Pd<sub>2</sub>CoNiGe<sub>2</sub> [P-6m2] by PET-OMat-S (machine-learned potential) => volume 13.5 Å³/atom
Ba<sub>2</sub>CdTeS<sub>6</sub> [I4/m], under an applied pressure of 3 GPa by MACE-MPA-0 (machine-learned potential) => volume 25.8 Å³/atom
NaCl-type zirconium monoarsenide, (001) in-plane biaxial strain of +1.5% by PBEsol => volume 20.3 Å³/atom [measured: unstrained ZrAs (P63/mmc): volume 20.16 Å³/atom (diffraction)]
ordered Sn<sub>0.5</sub>Si<sub>0.5</sub>O<sub>2</sub> [Cmmm], (010) in-plane biaxial strain of -1.2% by MACE-MPA-0 (machine-learned potential) => volume 10.0 Å³/atom